Computed values

Ba2F7Lu (space group P-1, #2)
functional: HSE06
theoretical band-gap energy: 8.91 eV

gallium monoxide (space group C2/m, #12)
functional: r²SCAN
theoretical band-gap energy: 0.00 eV

CsPaS3 (space group Pm-3m, #221)
functional: HSE06
theoretical band-gap energy: 2.09 eV

Bi2Se2Te (space group P-3m1, #164)
functional: r²SCAN+rVV10
theoretical band-gap energy: 1.12 eV
experiment: Bi2Se2Te (alloy, R-3m): band gap = 0.25 eV (ARPES at 10-80 K)